DFT results

We ran MACE-MPA-0 (machine-learned potential) on CaAg4Bi2 intermetallic [R-3m, no. 166] and found that its volume per atom is 24 A^3/atom.
We ran PBEsol on tungsten molybdenum silicide (W3Mo2Si10) [C2/m, no. 12] ([001] axis strained uniaxially by +0.5%) and found that its volume per atom is 13 A^3/atom.
We ran PET-OMat-S (machine-learned potential) on GeSi2O6 [C2, no. 5] (+2% equibiaxial strain in (001)) and found that its volume per atom is 14 A^3/atom.
We ran LDA on Sr2LuNbO6 [P4/mmm] and found that its volume per atom is 14 A^3/atom.
We ran GFN1-xTB (tight binding) on Si5Ge4Sn [R3m, no. 160] (-0.8% equibiaxial strain in (0001)) and found that its volume per atom is 23 A^3/atom.
When Mo [Im-3m] (at 6 GPa) is calculated with PET-OMat-S (machine-learned potential), the volume per atom is 15 A^3/atom. Measurements on Mo (Im-3m) at ambient pressure find a volume of 15.59 Å³/atom (diffraction).
When rock-salt InP [Fm-3m] is calculated with PET-OMat-S (machine-learned potential), the volume per atom is 21 A^3/atom. In the lab, InP (F-43m) shows a volume of 25.03 Å³/atom (diffraction).
When Nb3WO8 [Cmmm] (+0.75% biaxial strain in the (100) plane) is calculated with PBEsol, the volume per atom is 12 A^3/atom.
When strontium hafnium titanium oxide (Sr2HfTiO6) [P4/mmm, no. 123] is calculated with PBEsol, the volume per atom is 13 A^3/atom.
When Ti4AlSiC2 [Pm] (at 10 GPa) is calculated with SevenNet-0 (machine-learned potential), the volume per atom is 12 A^3/atom.
When aluminum nitride [P63/mmc, no. 194] is calculated with rev-vdW-DF2, the volume per atom is 15 A^3/atom. Experimentally, AlN (P63mc) has a volume of 10.43 Å³/atom (diffraction).
When Ge5Si [Imm2, no. 44] (+1% equibiaxial strain in (001)) is calculated with PBEsol, the volume per atom is 23 A^3/atom.
We ran PET-OMat-S (machine-learned potential) on niobium zirconium nitride (Nb2Zr2N3) [I4/mmm, no. 139] and found that its volume per atom is 13 A^3/atom.
We ran PBE on iridium and found that its volume per atom is 15 A^3/atom. When it is measured, the volume is 14.15 Å³/atom (diffraction).
When LaNiZn2 intermetallic [Cmmm, no. 65] ([010] axis strained uniaxially by +3.6%) is calculated with MACE-MPA-0 (machine-learned potential), the volume per atom is 20 A^3/atom.
We ran PET-MAD-S 1.6+D3(BJ) (machine-learned potential) on rock-salt magnesium telluride (relaxed from the rocksalt structure) and found that its volume per atom is 26 A^3/atom. As measured, MgTe (P63mc) has a volume of 32.42 Å³/atom (diffraction).
We ran rev-vdW-DF2 on Sc2O2Se [I4/mmm, no. 139] (pressure: 10 GPa) and found that its volume per atom is 14 A^3/atom.
When barium europium hafnium oxide (BaEuHf2O6) [P4/mmm, no. 123] is calculated with PBEsol, the volume per atom is 14 A^3/atom.
When MgCd2SeTe2 [Cm, no. 8] ([010] axis strained uniaxially by +1.5%) is calculated with MACE-MPA-0+D3(BJ) (machine-learned potential), the volume per atom is 32 A^3/atom.
We ran PBEsol on scandium indium aluminum oxide (ScInAl2O6) [P-3m1, no. 164] ([11-20] axis strained uniaxially by -1%) and found that its volume per atom is 11 A^3/atom.
When eta-carbide Nb4Ni2C is calculated with PBE, the volume per atom is 14 A^3/atom.
We ran PBE on TlInAsBr [Fmmm, no. 69] and found that its volume per atom is 31 A^3/atom.
When cobalt [Im-3m, no. 229] is calculated with LDA, the volume per atom is 10 A^3/atom. In experiments on Co (Fm-3m), the volume is 11.17 Å³/atom (diffraction).
When potassium sodium selenide (K5NaSe3) [P-62m, no. 189] is calculated with PBE, the volume per atom is 37 A^3/atom.